Calculated properties

In the lab, O8Ta2Zn3 (C2/c) shows a band gap of 4.5 eV (powder, UV-Vis diffuse reflectance). G₀W₀@r2SCAN gives monoclinic O8Ta2Zn3 (space group #15) a least direct gap by G0W0 from r2SCAN of 5.85 eV and an excess of the least direct gap over the band gap by G0W0 from r2SCAN of 0.05 eV.